Calculated properties

formula & symmetry & case & observed & method & remark & result \\
\hline
NaCs$_{2}$F$_{3}$ & No. 164 & - & - & GGA-PBEsol & without LO-TO splitting & highest optical phonon frequency at Γ 283 cm⁻¹ \\
Al$_{5}$B$_{2}$N$_{7}$ & No. 160 & - & - & GGA-PBEsol & - & calculated E$_{gap}$ 2.90 eV \\
Y3In2Al3N8 & Cm & -2.4% biaxial strain in the (001) plane, other dimensions held & - & SevenNet-0 (machine-learned potential) & - & E$_{strained}$ − E$_{unstrained}$ 17.22 meV per atom; mean in-plane stress (negative in compression) -10.02 GPa \\
GeScSb3S7 & P3m1 & - & - & optB86b-vdW & doubtful: it includes the strain energy of another functional's geometry & heat of formation -0.71 eV/atom \\
ordered Cd$_{0.5}$Zn$_{0.5}$S & No. 156 & - & - & mBJ & - & hole effective mass (harmonic mean over directions) 0.737 m₀ \\
Sn$_{2}$HfSSe$_{5}$ & - & 2D sheet, -0.5% uniaxial strain along a shortest lattice vector & - & PET-OMat-S (machine-learned potential) & - & E$_{strained}$ − E$_{unstrained}$ 0.183 meV per atom; 2D uniaxial stress σ (positive in tension) -0.281 N/m \\
TiSn$_{3}$S$_{4}$Se$_{4}$ & No. 156 & - & - & PET-MAD-S 1.6+D3(BJ) (machine-learned potential) & - & Hill shear modulus 21.06 GPa; Hill-averaged Young's modulus 53.26 GPa; elastic stiffness coefficient c$_{11}$ 119.1 GPa; elastic stiffness coefficient c$_{12}$ 37.54 GPa; elastic stiffness coefficient c$_{13}$ 13.40 GPa; elastic stiffness coefficient c$_{33}$ 36.71 GPa \\
HfSiO4 & Cmmm & - & HfSiO4 (amorphous): static permittivity = 11 & GGA-PBE & - & static relative permittivity 24.9 \\
K2SnGeCl6 & Pm & -1.5% biaxial strain in the (100) plane & - & LAK & - & calculated E$_{gap}$ 3.47 eV \\
ordered Ga$_{1.5}$Al$_{0.5}$NP & No. 156 & - & - & PBE+D3(BJ) & - & calculated E$_{gap}$ 0.00 eV \\
alpha-PbO2-type SnO$_{2}$ & - & at 7.5 GPa & SnO2 (P42/mnm) at ambient pressure: volume = 11.92 Å³/atom (diffraction) & SevenNet-l3i5 (machine-learned potential) & - & cell volume per atom 11.9 Å^3/atom \\
wurtzite AlSb & No. 186 & +1% biaxial strain in the (11-20) plane & unstrained AlSb (F-43m): volume = 28.86 Å³/atom (diffraction) & SevenNet-l3i5 (machine-learned potential) & - & cell volume per atom 30.6 Å^3/atom \\
LiSiNO & No. 29 & -1.2% uniaxial strain along [010] & - & r2SCAN+D3(BJ)-ATM & - & effective mass of electrons 0.50 m₀ \\
ordered Hg$_{0.5}$Zn$_{0.5}$S & No. 156 & P3m1 order with 38% unlike pairs & - & GGA-PBEsol & - & density 6.168 g/cm3; average nearest-neighbor distance ⟨d$_{NN}$⟩ 2.385 Å; lattice parameter a 3.949 Å; lattice constant c 26.31 Å \\
In4YAl3N8 & Cm & - & - & SCAN & - & effective mass of electrons 0.18 m₀ \\
Sn$_{2}$InPd & No. 164 & +1.2% biaxial strain in the (10-10) plane & - & GGA-PBEsol & - & lattice constant c 5.487 Å; density 8.033 g/cm3; average nearest-neighbor distance ⟨d$_{NN}$⟩ 2.755 Å; minimum first-shell distance around Pd 2.744 Å; distance from Pd to its farthest first-shell neighbor 2.783 Å; ε$_{⊥}$ (normal to the (10$\bar{1}$0) plane) -1.536 % \\
Ni & Fm-3m & - & - & CHGNet 0.3.0 (machine-learned potential) & - & total energy with respect to the body-centered cubic phase -76.98 meV per atom \\
anatase-type ZrO$_{2}$ & - & -0.75% uniaxial strain along [001] & - & GGA-PBEsol & - & E$_{strained}$ − E$_{unstrained}$ 0.373 meV per atom; uniaxial tensile stress (negative in compression) -0.952 GPa \\
MoC & P63/mmc & - & MoC (phase not stated): formation enthalpy = -2 kcal/mol, or -0.0434 eV/atom (298 K) & GGA-PBEsol & doubtful: it includes the strain energy of another functional's geometry & heat of formation -0.06 eV/atom \\
trirutile CrLi$_{2}$F$_{6}$ & - & - & - & r²SCAN & - & calculated E$_{g}$ sampled on the k-grid (possibly larger than the full-zone gap, set to 0 when less than 0.1 eV) 0.52 eV \\
Pb$_{4}$Sb$_{2}$S$_{5}$Te$_{2}$ & No. 166 & -1.6% uniaxial strain along [1-100] & - & r2SCAN+rVV10 & - & effective mass of electrons 0.13 m₀ \\
ZnMg$_{2}$O$_{3}$ & No. 164 & -2% biaxial strain in the (0001) plane & - & LDA & - & lattice parameter a 2.904 Å; lattice constant c 7.304 Å; density 5.044 g/cm3; average nearest-neighbor distance ⟨d$_{NN}$⟩ 2.062 Å; minimum first-shell distance around O 2.052 Å; distance from O to its farthest first-shell neighbor 2.098 Å \\
Mo2SSe3 & - & sheet, +3% uniaxial strain along a shortest lattice vector, other dimensions held & - & LAK & doubtful & CBM depth below vacuum 3.89 eV \\
IrRuO$_{4}$ & No. 65 & -2.4% biaxial strain in the (010) plane & - & r²SCAN & - & lattice parameter a 6.194 Å; unit-cell parameter b 6.441 Å; lattice constant c 3.073 Å; density 9.679 g/cm3; average nearest-neighbor distance ⟨d$_{NN}$⟩ 1.927 Å; minimum first-shell distance around Ir 1.958 Å \\